At the PET-OMAD-S (machine-learned potential) level, In6NP2As3 [P3m1] (+2% biaxial strain in the (0001) plane) (remark: without LO-TO splitting) shows a highest zone-center phonon of 502 cm⁻¹.
According to HSEsol, Zr2InAs [R3m] (remark: without LO-TO splitting) has a highest zone-center phonon of 287 cm⁻¹.
At the PET-OMAD-S (machine-learned potential) level, Nb2Co [I4/mcm] (+3% biaxial strain in the (110) plane) (remark: without LO-TO splitting) shows a highest zone-center phonon of 258 cm⁻¹.
At the PBEsol+D3(BJ)-ATM level, tetragonal BeCdO2 (beryllium cadmium oxide) [P-4m2] (remark: without LO-TO splitting) shows a highest zone-center phonon of 710 cm⁻¹.
At the PBEsol level, orthorhombic W-Ru-Rh-Pt compound WRuRhPt [Pmmm] (remark: without LO-TO splitting) shows a highest zone-center phonon of 211 cm⁻¹.
According to HSE06, Ti2N2S [I4/mmm] (on the lattice of Hf2N2S) (remark: without LO-TO splitting) has a highest zone-center phonon of 505 cm⁻¹.
According to SevenNet-0 (machine-learned potential), tetragonal Sr-Ca-Ag compound Sr2CaAg3 [P4/mmm] (remark: without LO-TO splitting) has a highest zone-center phonon of 146 cm⁻¹.
Measurements on unstrained CoSi (B20 cubic, P213) find a highest zone-centre phonon of 423.4 cm⁻¹ (single crystal, 40 K, inelastic neutron scattering). At the HSE06 level, CsCl-type CoSi [Pm-3m] (+1% uniaxial strain along [001]) (remark: without LO-TO splitting) shows a highest zone-center phonon of 277 cm⁻¹.
According to PET-OMAD-S (machine-learned potential), rhombohedral Ba-Pd-Zn compound BaPdZn2 [R-3m] (on the lattice of BaCuZn2) (remark: without LO-TO splitting) has a highest zone-center phonon of 217 cm⁻¹.
At the MACE-MPA-0+D3(BJ) (machine-learned potential) level, monoclinic RuO4 (ruthenium oxide) [C2/c] (at 6 GPa) (remark: without LO-TO splitting) shows a highest zone-center phonon of 951 cm⁻¹.
According to MACE-MPA-0 (machine-learned potential), tetragonal V-Mn-Cd compound VMnCd [I4mm] (remark: without LO-TO splitting) has a highest zone-center phonon of 197 cm⁻¹.
At the r2SCAN level, tetragonal Mg-Y-Zn-Au compound Mg2Y2ZnAu3 [I4mm] (remark: without LO-TO splitting) shows a highest zone-center phonon of 234 cm⁻¹.
At the PET-OMat-S (machine-learned potential) level, trigonal Ta2CN [P3m1] (remark: without LO-TO splitting) shows a highest zone-center phonon of 670 cm⁻¹.
At the r2SCAN level, TiCoGe [P-62m] (-2.4% uniaxial strain along [11-20]) (remark: without LO-TO splitting) shows a highest zone-center phonon of 326 cm⁻¹.
At the PBEsol level, orthorhombic Y3GaSe2 (yttrium gallium selenide) [Immm] (-1% biaxial strain in the (001) plane) (remark: without LO-TO splitting) shows a highest zone-center phonon of 211 cm⁻¹.
In the lab, unstrained ZrS2 (P-3m1) shows a highest zone-centre phonon of 335 cm⁻¹ (Raman at room temperature). According to rev-vdW-DF2, hexagonal ZrS2 (zirconium sulfide) [P6_3mc] (-4.5% biaxial strain in the (0001) plane) (remark: without LO-TO splitting) has a highest zone-center phonon of 373 cm⁻¹.
According to r2SCAN, Mg2HgSSe2 [P3m1] (remark: without LO-TO splitting) has a highest zone-center phonon of 321 cm⁻¹.
At the r2SCAN level, GaAl2N2P [Cm] (-1.2% biaxial strain in the (100) plane) (remark: without LO-TO splitting) shows a highest zone-center phonon of 699 cm⁻¹.
At the r2SCAN level, rhombohedral FeYB2O6 [R-3] (remark: not the ground state; without LO-TO splitting) shows a highest zone-center phonon of 1232 cm⁻¹.
According to PBEsol, BaSrPH [P63mc] (remark: without LO-TO splitting) has a highest zone-center phonon of 910 cm⁻¹.
According to PBEsol, orthorhombic Al2B3N5 [Imm2] (remark: without LO-TO splitting) has a highest zone-center phonon of 1039 cm⁻¹.
According to PET-MAD-S 1.6+D3(BJ) (machine-learned potential), rhombohedral BSe [R-3m] (remark: without LO-TO splitting) has a highest zone-center phonon of 1011 cm⁻¹.
Experimentally, unstrained CsAuF6 (R-3) has a highest zone-centre phonon of 640 cm⁻¹ (powder, infrared absorption). At the PBEsol level, rhombohedral CsAuF6 (cesium gold fluoride) [R-3] (-1% biaxial strain in the (10-10) plane) (remark: without LO-TO splitting) shows a highest zone-center phonon of 614 cm⁻¹.
According to PET-OMat-S (machine-learned potential), cubic Pt6SnSb (platinum tin antimonide) [Fm-3m] (remark: without LO-TO splitting) has a highest zone-center phonon of 161 cm⁻¹.
According to PBEsol, La3YIn4S12 [Pm] (remark: without LO-TO splitting) has a highest zone-center phonon of 319 cm⁻¹.
According to PET-OMAD-S (machine-learned potential), orthorhombic Ta-W compound TaW3 [Immm] (-2% biaxial strain in the (001) plane) (remark: without LO-TO splitting) has a highest zone-center phonon of 225 cm⁻¹.
According to PET-OMAD-S (machine-learned potential), trigonal ordered In0.25Al0.75As [P3m1] (remark: without LO-TO splitting) has a highest zone-center phonon of 363 cm⁻¹.
At the HISS+SOC level, trigonal BaCu2Se2 (barium copper selenide) [P-3m1] (remark: without LO-TO splitting) shows a highest zone-center phonon of 183 cm⁻¹.
At the PET-MAD-S 1.6 (machine-learned potential) level, orthorhombic ordered Cd0.25Hg0.75Te [Amm2] (+5.4% shear strain between [001] and [100]) (remark: without LO-TO splitting) shows a highest zone-center phonon of 141 cm⁻¹.
According to r²SCAN+rVV10, GeSb4Se7 [P-3m1] (+4.5% shear strain between [1-100] and [0001]) (remark: without LO-TO splitting) has a highest zone-center phonon of 212 cm⁻¹.
According to PET-OMat-S (machine-learned potential), trigonal HfNbMoN3 (hafnium niobium molybdenum nitride) [P312] (remark: without LO-TO splitting) has a highest zone-center phonon of 545 cm⁻¹.
At the SevenNet-l3i5 (machine-learned potential) level, orthorhombic CaLaNi2Si4 (calcium lanthanum nickel silicide) [Amm2] (+2% biaxial strain in the (100) plane) (remark: without LO-TO splitting) shows a highest zone-center phonon of 386 cm⁻¹.